First-principles data

| formula | space group | case | theory | remark | result | measured |
|---|---|---|---|---|---|---|
| VNi2Zn | P4/mmm, No. 123 | - | r²SCAN | - | volume 11.6 Å³ per atom | - |
| Hf2ZrTi3N6 | C2/m, No. 12 | - | PET-OMat-S (machine-learned potential) | - | formation energy -1.77 eV per atom | - |
| AgSr2Br5 | C2/c | - | r²SCAN | - | volume 30.1 Å³ per atom | - |
| Ag2ZnPbSe4 | I-42m, No. 121 | P = 3 GPa | r²SCAN | - | lowest optical phonon at the zone centre (negative if imaginary) 22.32 cm⁻¹ | - |
| BaSrGaGe | Amm2, No. 38 | - | LDA | - | calculated band gap 0.00 eV | - |
| WRu2Cu | Pmmm, No. 47 | - | optB88-vdW | - | volume 14.0 Å³ per atom | - |
| kesterite Cu2ZnSnS4 | - | +3% axial strain in the [001] direction | r2SCAN+SOC | - | volume 20.0 Å³ per atom | unstrained Cu2ZnSnS4 (I-4): volume = 20.02 Å³/atom (293 K, diffraction) |
| Ca2CuAuGa | Cm, No. 8 | - | r2SCAN+D4+SOC | - | density of states within about 0.4 eV of the Fermi level 0.462 states/eV per atom; energy of mixing from Ca2Cu2Ga and Ca2Au2Ga in the Immm structure -24.25 meV/atom | - |
| KCuO2 | Cmcm | - | GGA-PBEsol | - | lowest optical phonon at the zone centre (negative if imaginary) 90.68 cm⁻¹; mean lattice thermal conductivity at 300 K 5.086 W/(m K); mean lattice thermal conductivity at 300 K with a single isotope of each element 5.128 W/(m K) | - |
| Ga4AlP2Bi3 | Cm, No. 8 | - | PET-MAD-S 1.6 (machine-learned potential) | - | bulk modulus 53 GPa | - |
| Sn2Sc2Te5 | P-3m1 | - | LDA | - | lowest optical phonon at the zone centre (negative if imaginary) 34.84 cm⁻¹ | - |
| Sc2YN3 | Cmcm, No. 63 | - | HISS+SOC | - | calculated smallest direct gap 1.568 eV; hole mass (harmonic mean over directions) 0.362 m_e | - |
| VNi2Al3 | P4/mmm, No. 123 | - | HSE | doubtful: it includes the strain energy of another functional's geometry | formation energy -0.58 eV per atom | - |
| ordered Cs0.5Rb0.5H2As | Pm, No. 6 | - | BLYP | - | calculated smallest direct gap 1.410 eV | - |
| alpha-Sn | Fd-3m | -1% biaxial strain in the (111) plane | mBEEF | - | calculated band gap 0.00 eV | unstrained Sn (α, Fd-3m): band gap = 0.0 eV (0 K) |
| Ag2O3 | Fdd2, No. 43 | - | optB88-vdW | doubtful: it relaxed to a cell whose proportions differ from the given one's by over 8% | volume 12.8 Å³ per atom | volume = 12.36 Å³/atom (diffraction) |